| Compound | Space group | Method | ΔE_f [eV atom⁻¹] | expt. |
|---|---|---|---|---|
| cubic aluminum phosphide (AlP₃) | Im3̄ | DFT-r2SCAN | -0.2 | - |
| In2GaAlO6 | P-6m2 | DFT-HSE06 | -2.1 | - |
| spinel SnGe₂N₄ | - | DFT-r2SCAN | 0.0 | - |
| NiGe2 | Cmce | DFT-PBEsol | -0.2 | - |
| monoclinic lead bismuth oxide (Pb₂BiO₂) | P2₁/m | rev-vdW-DF2 | -0.9 | - |
| tetragonal ScPS₄ (scandium thiophosphate) | P4/nbm | r2SCAN+D4 | -0.9 | - |
| 2H-TaLiS₂ | - | DFT-r2SCAN | -1.4 | - |
| Rb3TlF6 | R-3 | DFT-r2SCAN | -2.6 | - |
| tetragonal Cu-Tl-In-Ga compound CuTlInGa₃ | P4/nmm | DFT-r2SCAN | 0.0 | - |
| Sc4Os7Ge6 | Im-3m | DFT-r2SCAN | -0.5 | - |
| rhombohedral Ac-Rh-Zn compound Ac₂Rh₃Zn | R3̄m | DFT-r2SCAN | -0.6 | - |
| rhombohedral Zn₃Si₂S₃ | R3m | DFT-r2SCAN | -0.5 | - |
| tetragonal Gd₂SbO₄Br | P4/mmm | r2SCAN+rVV10 | -2.5 | - |
| Tc3Sb4As3 | Im-3m | DFT-r2SCAN | -0.1 | - |
| Na6Ga19N18 | P3m1 | DFT-r2SCAN | -0.5 | - |
| Ac2PdPt | Amm2 | DFT-r2SCAN | -1.0 | - |
| rhombohedral lutetium indium oxide (LuInO₃) | R3̄ | r2SCAN+rVV10 | -2.9 | - |
| orthorhombic cesium mercury sulfide (Cs₂Hg₃S₄) | Ibam | r2SCAN+rVV10 | -0.8 | - |
| spinel magnesium indium oxide | - | DFT-r2SCAN | -2.1 | - |
| tetragonal sodium palladium hydride (NaPdH) | P4/mmm | DFT-r2SCAN | -0.2 | - |
| hexagonal Lu-Pd-Zn compound LuPdZn | P6̄2m | DFT-r2SCAN | -0.8 | - |
| cubic ordered AgBr₀.₂₅Cl₀.₇₅ | Pm3̄m | DFT-HSE06 | -0.6 | - |
| trigonal Sc₃I₅Br | P3m1 | r2SCAN+rVV10 | -1.4 | - |
| AuSb7Te | P3m1 | DFT-r2SCAN | 0.0 | - |
| orthorhombic thallium gold oxide (TlAuO₂) | Cmcm | vdW-DF-cx | -0.3 | - |
| wurtzite-stannite Cu2ZnGeS4 | Pmn21 | r2SCAN+rVV10 | -0.6 | - |
| hexagonal NaN₃ (sodium azide) | P6₃/mmc | r2SCAN+rVV10 | -0.2 | NaN3 (R-3m): formation enthalpy 21.71 kJ/mol (298.15 K, evaluated thermochemical data) |
| α-strontium diphosphate | - | DFT-r2SCAN | -3.0 | - |
| rhombohedral sodium barium antimonide (Na₄BaSb₂) | R3̄m | r2SCAN+rVV10 | -0.8 | - |
| KAg2VS4 | I-42m | DFT-r2SCAN | -0.8 | - |
| monoclinic TlC₂O₂ | C2/m | r2SCAN+rVV10 | -0.7 | - |
| Cu3AlS4 | P-43m | r2SCAN+rVV10 | -0.6 | - |